Calculated properties

Task: estimate the PET-OMAD-S+D3(BJ) (machine-learned potential) result for monoclinic Mo4SSe5Te2 [#6].
Answer: bulk modulus 69 GPa

Q: What does r²SCAN give for β-GeTe?
A: The bulk modulus is 53 GPa.
In the lab, GeTe (rhombohedral, R3m) shows a bulk modulus of 38.7 GPa (ceramic, 300 K, derived from ultrasonic sound velocities).